Within SCAN, neodymium scandium oxide [Pnma, No. 62] is found to have an a-axis lattice constant of 5.777 Å, a b-axis length of 8.007 Å and a c-axis length of 5.568 Å. As measured, NdScO3 (Pnma) has a = 5.776, b = 8.003, c = 5.576 Å (orthorhombic perovskite, Pnma setting, powder X-ray diffraction, on the paper's own axes).